Computed values

Sn2CuAg3 (Immm) by PBEsol → volume 18.8 Å³ per atom
Al2CuNi (P4/mmm), (001) plane strained biaxially by +3.6% by PBE → volume 13.0 Å³ per atom
CdBeZn2Se2Te2 (Cmm2) by SevenNet-0+D3(BJ) (machine-learned potential) → volume 25.0 Å³ per atom
CdCaGeP2 (P6_3mc) by r2SCAN → volume 23.3 Å³ per atom
ordered Sn0.5Si0.5C (P6_3mc), P3m1 ordered phase, 50% dissimilar pairs by PBEsol → volume 13.0 Å³ per atom
CdLa2P2Te (P-6m2) by PET-OMat-S (machine-learned potential) → volume 34.8 Å³ per atom
ZnBeSeTe (Pmm2) by PBE+D3(BJ) → volume 22.3 Å³ per atom
alpha-AlLiO2, uniaxial [0001] strain of -1.5% by r2SCAN → volume 7.9 Å³ per atom [measured: unstrained AlLiO2 (P41212): volume 10.43 Å³/atom (345 K, diffraction)]
TiN (Fm-3m), 9 GPa by MS2 → volume 9.2 Å³ per atom [measured: TiN (Fm-3m) at ambient pressure: volume 9.49 Å³/atom (diffraction)]
Sb4Se2STe3 (Cm), (010) plane strained biaxially by +1.5% by PET-MAD-S 1.6 (machine-learned potential) (remark: doubtful: it relaxed to a cell whose proportions differ from the given one's by over 8%) → volume 32.0 Å³ per atom
B2 AlIr, 2.5 GPa by SCAN → volume 13.0 Å³ per atom
Al2Mo (P4/mmm), (001) plane strained biaxially by -0.75% by r2SCAN → volume 18.7 Å³ per atom
cubic Li2S, (110) plane strained biaxially by +1.2% by r2SCAN → volume 15.8 Å³ per atom [measured: unstrained Li2S (Fm-3m): volume 15.62 Å³/atom (diffraction)]
GaInO3 (R3c) by PBE → volume 11.5 Å³ per atom [measured: GaInO3 (P63/mmc): volume 11.42 Å³/atom (diffraction)]
Fe2MnSi (Fm-3m) by PBEsol → volume 10.5 Å³ per atom [measured: volume 10.92 Å³/atom (diffraction)]
Mn5C2 (C2/c) by MACE-MPA-0 (machine-learned potential) → volume 9.0 Å³ per atom [measured: volume 9.66 Å³/atom (298 K, diffraction)]
ZnCdMg2O4 (Cm) by PBE → volume 13.3 Å³ per atom
CoY2Si2 (C2/m) by PBE → volume 18.9 Å³ per atom
PbGe2S3 (Immm) by MACE-MPA-0 (machine-learned potential) → volume 22.6 Å³ per atom
NiBa2Ge2O7 (P2_12_12) by PBE+U → volume 16.7 Å³ per atom
NiPd3Ge2Si2 (Pm), (001) plane strained biaxially by -1% by PBE → volume 15.2 Å³ per atom
Ga6PN5 (P31m), (0001) plane strained biaxially by +0.5% by PBEsol → volume 12.7 Å³ per atom
CdS (P63/mmc), +1% biaxial strain in the (11-20) plane by PET-OMat-S (machine-learned potential) → volume 21.4 Å³ per atom [measured: unstrained CdS (F-43m): volume 24.81 Å³/atom (diffraction)]
hexagonal K3Sb by PBEsol → volume 41.9 Å³ per atom [measured: volume 42.02 Å³/atom (diffraction)]
FeC2N2Te2 (C2/m) by LDA → volume 17.1 Å³ per atom
W2TaN3 (P-6m2), (0001) plane strained biaxially by -2% by PBE → volume 10.2 Å³ per atom
LiY3Pd2Zn2 (R-3m) by SevenNet-0 (machine-learned potential) → volume 22.4 Å³ per atom
thortveitite-type V2Zn2O7, 6 GPa by PBE → volume 12.0 Å³ per atom [measured: V2Zn2O7 (C2/m) at ambient pressure: volume 12.71 Å³/atom (diffraction)]
AuGaSe2 (P4/nmm) by PBE+D3(BJ) → volume 20.0 Å³ per atom
MgSn3O4 (Amm2) by PET-MAD-S 1.6+D3(BJ) (machine-learned potential) → volume 17.5 Å³ per atom
WCrCuAl5 (P4/mmm) by SevenNet-l3i5 (machine-learned potential) → volume 14.3 Å³ per atom
NbMo3Se8 (Pmm2) by PBE+D3(BJ) → volume 19.9 Å³ per atom